r2SCAN meta-GGA predicts that neutral V_Sn in orthorhombic SnMg2S3 [Immm, orthorhombic] (30-atom cell, from the pure elements) has a ΔE_f of -0.31 eV. GGA-PBE gives neutral V_As (next to 3 Al and 1 Ga) in trigonal AlGa3N2As2 [P3m1, trigonal] (32-atom cell) a mean radial shift ⟨Δr⟩ of the defect's first neighbours (negative if inward) of -0.268 Å and a displacement d_max of the most displaced host atom of 0.343 Å. r2SCAN+D4 gives Cl_S in rhombohedral GaS [R-3m, rhombohedral] (under +2.4% of biaxial strain in the (0001) plane, 1 in 32) a calculated largest eigenvalue gap in the neighborhood of the Fermi level of 1.262 eV and a calculated HOMO-LUMO gap of 0.000 eV. In experiments on GaS (3-layer polytype, R-3m), the band gap is 2.55 eV (film, room-temperature photoluminescence). PET-OMat-S (machine-learned potential) gives the (100) surface of orthorhombic InPd2Sb [Pmn21, orthorhombic] (5.9 Å film) a surface formation energy of 0.79 J/m². r2SCAN meta-GGA predicts that Zr_Hf in Os2Hf Laves phase (1 in 12) has an energy of substitution of -0.01 eV. r2SCAN+D3(BJ) gives a sheet of TaMoS4 [C2/m] (2 layers) a calculated energy gap of 0.00 eV. GGA-PBE gives orthorhombic Ta2O5 [Pmmn, orthorhombic] a calculated energy gap of 2.28 eV. As measured, Ta2O5 (phase not stated) has a band gap of 4.0 eV (approximate). rigid-ion Morse (force field) gives cubic ZrO2 [Fm-3m, cubic] a shear modulus (VRH average) of 161.8 GPa, a VRH-averaged elastic modulus E of 412.1 GPa, a Poisson's ratio (Voigt–Reuss–Hill average) of 0.273, a longitudinal wave velocity of the polycrystalline aggregate of 9.151 km s⁻¹, an isotropic aggregate V_S of 5.111 km s⁻¹ and a Debye temperature (elastic) of 761.5 K. Measurements on it find a Young's modulus of 200 GPa (cubic, ceramic, 293 K) and a Poisson's ratio of 0.31 (cubic, 298 K). Measurements on ZrO2 (monoclinic, P21/c) find a shear modulus of 96.5 GPa. Measurements on ZrO2 (phase not stated) find a longitudinal speed of sound of 7.02 km/s (ceramic, sample density 5.70 g/cm3) and a transverse speed of sound of 3660 m/s (ceramic, sample density 5.70 g/cm3). GGA-PBEsol gives the (110) surface of CsCl-type RhMg [Pm-3m, cubic] (10.9 Å film) a density of states within about 0.2 eV of the Fermi energy of 0.816 states/eV per atom. GGA-PBEsol gives Sn_As in hexagonal HgKAs [P63/mmc, hexagonal] (12.5% Sn) (remark: doubtful: the moment doesn't fit the electron count, so bands are partly filled on this k-mesh) a net spin magnetisation per cell of 0.759 Bohr magnetons and a largest atomic spin magnetic moment of 0.079 Bohr magnetons. GGA-PBE predicts that the (001) surface of monoclinic SnCdO3 [C2/m, monoclinic] (21.6 Å film) has a valence band maximum below the vacuum level of 7.15 eV. GGA-PBEsol predicts that the (100) surface of WP2 [C2/m] (3.7 Å film) has a density of states within about 0.2 eV of the Fermi energy of 0.575 states/eV per atom.